Simulation summary

formula, space group, system, functional, result, experiment
cubic AlRu2W, No. 225, -, GGA-PBEsol, bulk modulus 280 GPa, -
hexagonal Mn5Si3, No. 193, -, AM05, density of states within about 0.4 eV of the Fermi level 0.974 states/eV per atom; spin polarisation near the Fermi level -0.74 %; largest spin moment on one atom 2.715 μB, "ordered moment 2.3 μB (for Mn, the largest of the sites' moments)"
MgFeAu, Amm2, at 5 GPa, PET-OMat-S (machine-learned potential), volume 15.3 Å³ per atom, -
monoclinic Mo4SSe7, No. 8, -0.8% uniaxial strain parallel to [010], LDA, theoretical band gap 0.68 eV, -